Calculated properties

Q: What does PET-OMAD-S (machine-learned potential) give for Ta4Ti2C3 [P3m1]?
A: The compression modulus is 196 GPa.

Task: estimate the HSE06 result for hexagonal Ba2PdAuP2 [#187].
Answer: calculated band gap 0.00 eV

Task: estimate the PBEsol+D3(BJ) result for trigonal ordered Ba0.5Sr0.5AgP [#164].
Answer: calculated band gap 0.00 eV

Task: estimate the r2SCAN result for Hf2TaNbGe2 [Immm].
Answer: mean density of states in a window of roughly ±0.2 eV centred on EF 0.402 states/eV per atom

Task: estimate the r2SCAN result for tetragonal ordered Cs0.5RbK0.5S [#115] (uniaxial [100] strain of +1.2%).
Answer: static dielectric constant κ 6.3

Q: What does PET-OMat-S (machine-learned potential) give for rhombohedral In2Ga2TiN5 [#160]?
A: The average volume per atom is 13.6 Å³/atom.

Q: What does r²SCAN+D4+SOC give for monoclinic Hg4Zn2SeTe5 [#8] (remark: doubtful: it includes the strain energy of another functional's geometry)?
A: The E_f is -0.32 eV atom⁻¹.

Q: What does PBEsol give for hexagonal RbBaSb [#194]?
A: The E_f is -0.60 eV atom⁻¹.

Q: What does r2SCAN give for monoclinic AgSbO3 (silver antimonate) [#12] (remark: without LO-TO splitting)?
A: The maximum zone-center phonon frequency (no LO-TO splitting) is 653 cm⁻¹.

Q: What does HSE06 give for trigonal InAl3P3Bi [#156]?
A: The compression modulus is 70 GPa.

Q: What does HSE06 give for HfTiO4 [P21/m]?
A: The calculated lowest direct band-gap energy E_dir is 5.346 eV.

Task: estimate the AK13 result for monoclinic wolframite scandium niobate (uniaxial [001] strain of -2%).
Answer: calculated lowest direct band-gap energy E_dir 3.866 eV
Experiment gives ScNbO4 (P2/c) an optical gap of 4.8 eV (from a fit with excitons, not a Tauc plot, at room temperature, by diffuse reflectance, on a powder).

Q: What does RPA@r²SCAN give for tetragonal MgScNO [#123]?
A: The E_f is -2.50 eV atom⁻¹.

Task: estimate the PET-OMat-S (machine-learned potential) result for tetragonal LaVO4 (lanthanum vanadate) [#125] (at 3 gigapascals).
Answer: average volume per atom 13.4 Å³/atom
In the lab, LaVO4 (P21/c) at ambient pressure shows a volume of 13.91 Å³/atom (diffraction).

Q: What does PET-OMat-S (machine-learned potential) give for monoclinic ordered CoPSe0.5S0.5 [#4]?
A: The Hill-averaged shear modulus GH is 106.8 GPa, the Hill Young's modulus EH is 255.6 GPa, the largest normal-mode wavenumber at the simulation cell's Brillouin-zone center is 433.2 cm⁻¹, the energy relative to the composition-weighted average of CoPSe and CoPS in their P213 forms is 14.27 meV/atom, the Hill-averaged Poisson ratio is 0.197 and the longitudinal acoustic velocity (polycrystalline average) is 6.991 km/s.

Task: estimate the LDA result for tetragonal Ta4Nb3V [#123] (remark: doubtful: it includes the strain energy of another functional's geometry).
Answer: E_f 0.04 eV atom⁻¹

Task: estimate the PBEsol result for tetragonal ordered SrMgSi0.5Ge0.5 [#99] (under uniaxial strain of -2.25% in the [110] direction, other dimensions fixed).
Answer: mean density of states in a window of roughly ±0.2 eV centred on EF 0.114 states/eV per atom, strain-induced change in total energy 3.942 meV/atom and uniaxial tensile stress (negative in compression) -2.270 GPa

Task: estimate the EAM (force field) result for Zr5Co [P4/mmm].
Answer: lowest optical phonon frequency at Γ (imaginary shown as negative) 76.75 cm⁻¹

Task: estimate the r2SCAN result for Cu3Au-type NbIr3.
Answer: lowest optical phonon frequency at Γ (imaginary shown as negative) 135.4 cm⁻¹

Q: What does vdW-DF2 give for monoclinic ordered Mg0.25Cd0.25Zn0.5Se0.5S0.5 [#5]?
A: The E_f is -0.99 eV atom⁻¹.

Task: estimate the r2SCAN result for tetragonal Hf2GaBi3 [#115] (at 3 gigapascals).
Answer: mean density of states in a window of roughly ±0.2 eV centred on EF 0.406 states/eV per atom

Task: estimate the LDA result for rhombohedral Ag2TeBr6 [#148].
Answer: E_f -0.78 eV atom⁻¹

Task: estimate the SevenNet-l3i5 (machine-learned potential) result for tetragonal SrLa2ZnO5 [#140].
Answer: average volume per atom 15.1 Å³/atom

Q: What does PBEsol give for tetragonal SnSbO2I [#107] (remark: doubtful)?
A: The orientationally averaged effective hole mass (harmonic average) is 1.011 mₑ.

Task: estimate the PBEsol result for Cd4MgS5 [R3m] (remark: doubtful).
Answer: average high-frequency dielectric constant 5.838, mean κ_lat (T = 300 K) 9.723 W/mK, κph(300 K) perpendicular to the c axis 10.97 W/mK, lattice thermal conductivity parallel to c (300 K) 7.223 W/mK, directionally averaged lattice thermal conductivity at room temperature without isotope scattering 10.06 W/mK and directionally averaged long-wavelength refractive index 2.416

Q: What does PBEsol give for triclinic TiAgCl6 [#2]?
A: The maximum spin magnetic moment on a single atom is 0.289 μ_B.

Task: estimate the PBEsol+SOC result for trigonal In2NAs [#156].
Answer: mean density of states in a window of roughly ±0.4 eV centred on EF 0.143 states/eV per atom

Q: What does r2SCAN give for ErAu5 [F-43m]?
A: The average volume per atom is 19.5 Å³/atom.

Q: What does PBEsol give for tetragonal Cd2PbS2Te [#119] (remark: without LO-TO splitting)?
A: The maximum zone-center phonon frequency (no LO-TO splitting) is 248 cm⁻¹.

Q: What does PBEsol give for c-boron arsenide (shear strain of +1.8% between the [110] and [001] directions)?
A: The lowest optical phonon frequency at Γ (imaginary shown as negative) is 683.3 cm⁻¹, the mean κ_lat (T = 300 K) is 1215 W/mK and the directionally averaged lattice thermal conductivity at room temperature without isotope scattering is 1399 W/mK.
In the lab, BAs (zincblende, F-43m) shows a thermal conductivity of 1000 W/(m K) (single crystal, grown by CVT with NH4I).

Task: estimate the r²SCAN50 result for orthorhombic ordered Cd0.6Hg0.4S0.8Te0.2 [#44] (at 2 gigapascals).
Answer: calculated band gap 3.04 eV

Q: What does PBEsol give for trigonal RbZnInBr6 [#149]?
A: The average volume per atom is 34.3 Å³/atom.